GGA-PBEsol gives double perovskite Ba2YTaO6 (space group Fm-3m, no. 225) a G_H of 86.37 GPa, a Young's modulus (Voigt–Reuss–Hill average) of 217.5 GPa, an elastic stiffness c11 of 304.5 GPa, an elastic stiffness c12 of 73.32 GPa and an elastic stiffness c44 of 70.98 GPa. GGA-PBEsol gives ordered Al0.5Ga0.5Sb (space group P-4m2, no. 115) a calculated band-gap energy of 0.4 eV. LDA gives PbS (space group P63/mmc, no. 194) (starting from the NiAs-type structure) an atomic volume of 25 Å³ per atom. Experiment gives PbS (Fm-3m) a volume of 25.91 Å³/atom (150 K, diffraction). r²SCAN gives LaGa2 (space group P6/mmm, no. 191) (ε_biax = +1% in the (0001) plane) a DOS within ~0.2 eV of E_F of 0.451 states/eV per atom, a mean Fermi speed of 5.224 10⁵ m/s, an E_strained − E_unstrained of 2.730 meV per atom and an average in-plane stress (tensile positive) of 1.767 GPa. GGA-PBEsol gives cubic perovskite BaZrO3 (starting from the P4mm structure) an atomic volume of 15 Å³ per atom. In experiments on it, the volume is 14.73 Å³/atom (diffraction). GGA-PBE predicts that W3Ge2Si4 (space group Cm, no. 8) (ε_biax = +2.25% in the (001) plane) has a DOS within ~0.2 eV of E_F of 0.199 states/eV per atom, an E_strained − E_unstrained of 19.48 meV per atom and an average in-plane stress (tensile positive) of 9.252 GPa. LDA predicts that NaBiO3 (space group R3c, no. 161) (remark: doubtful) has a c lattice constant of 14.08 Å and a mean distance between the bismuth site and the 6 closest atoms of 2.109 Å. BLYP predicts that AlB3N2Sb2 (space group R3m) (remark: doubtful: it includes the strain energy of another functional's geometry) has an E_f of 0.2 eV atom⁻¹. PET-OMat-S (machine-learned potential) gives Ba2NbTiO6 (space group P4/mmm, no. 123) an atomic volume of 14 Å³ per atom. GGA-PBE predicts that Sr2TiPbO6 (space group I4/m) has an average electron effective mass of 0.39 m₀. GGA-PBEsol predicts that Ta3MoSe6 (space group R3, no. 146) (remark: doubtful: the average over energy may be far from the value at the Fermi level itself, and can even change the other way) has a DOS within ~0.2 eV of E_F of 0.615 states/eV per atom. GGA-PBE predicts that a free-standing 2D crystal of HfSeTe has a vacuum work function of 4.7 eV. LDA gives Sr2ZrGeO6 (space group Fm-3m, no. 225) an average electron effective mass of 0.43 m₀. GGA-PBEsol predicts that Al2Cu (space group C2/m, no. 12) (ε_biax = -0.5% in the (001) plane) has a DOS within ~0.2 eV of E_F of 0.281 states/eV per atom. TPSS predicts that SnGePb6 (space group P-42m) has a DOS within ~0.2 eV of E_F of 0.247 states/eV per atom. r²SCAN gives Sc2YAlAs4 (space group Pmmm) (at 5 GPa) an atomic volume of 20 Å³ per atom. HSEsol predicts that a free-standing 2D crystal of CuCl2 has a net magnetization of 0.3 μB/atom. GGA-PBEsol predicts that AgAuS (space group Cmcm, no. 63) has an atomic volume of 20 Å³ per atom. LDA predicts that L10 FeNi (space group P4/mmm, no. 123) has a DOS within ~0.2 eV of E_F of 0.680 states/eV per atom, a mean Fermi speed of 4.145 10⁵ m/s, a DOS spin polarization near E_F of -22.68 % and a maximum atom-resolved spin moment of 2.425 Bohr magnetons. Experiment gives FeNi (alloy, Fm-3m) an ordered moment of 2.6 μB (for Fe, neutron diffuse scattering). MS2 predicts that ordered PbHf0.5Ti0.5O3 (space group Pmm2, no. 25) (under biaxial strain of +1.6% in the (001) plane, other dimensions fixed) (remark: doubtful) has a hole effective mass (harmonic mean over directions) of 0.582 m₀. GGA-PBEsol gives LaYOsMg (space group F-43m, no. 216) an E_f of 0.0 eV atom⁻¹. GGA-PBE predicts that ZrZnP (space group P-62m, no. 189) (+2.4% uniaxial deformation along [0001], cell otherwise fixed) has a DOS within ~0.2 eV of E_F of 0.570 states/eV per atom, an E_strained − E_unstrained of 4.411 meV per atom and a tension-positive uniaxial stress of 3.908 GPa. PET-OMat-S (machine-learned potential) gives ordered CoNiGe0.5Si1.5 (space group Pm, no. 6) an E_f of -0.4 eV atom⁻¹. PET-MAD-S 1.6 (machine-learned potential) predicts that Cu2SnWO6 (space group R-3, no. 148) (remark: without LO-TO splitting) has a highest optical phonon frequency at Γ of 772 cm^-1.